## WMoSe2Te2 in P-6m2
optB88-vdW results
formation energy: -0.28 eV/atom

## Co1 Fe2 Ni1 in P-6m2
MS2 results
remark: doubtful: it includes the strain energy of another functional's geometry
formation energy: 0.11 eV/atom

## Hf1 Ir2 O8 W1 in Pmmm
GGA-PBE results
formation energy: -1.70 eV/atom

## Al1 Lu3 N1 in Pm-3m
MACE-MPA-0 (machine-learned potential) results
formation energy: -0.99 eV/atom

## B5 Ga1 N4 P2 in Amm2
r²SCAN+D3(BJ) results
formation energy: -0.06 eV/atom

## Ge1 Se1 Sn1 Te1 in Pm
rVV10 results
formation energy: -0.25 eV/atom

## K2PtCl6-type rubidium hexachlorotitanate(IV)
GGA-PBEsol results
formation energy: -1.88 eV/atom
lab value: formation enthalpy -1778 kJ/mol, or -2.048 eV/atom (powder, 298.15 K, National Bureau of Standards evaluation of solution calorimetry and decomposition pressures)

## Al1 Cu1 Pt1 in P3m1
GGA-PBE results
formation energy: -0.35 eV/atom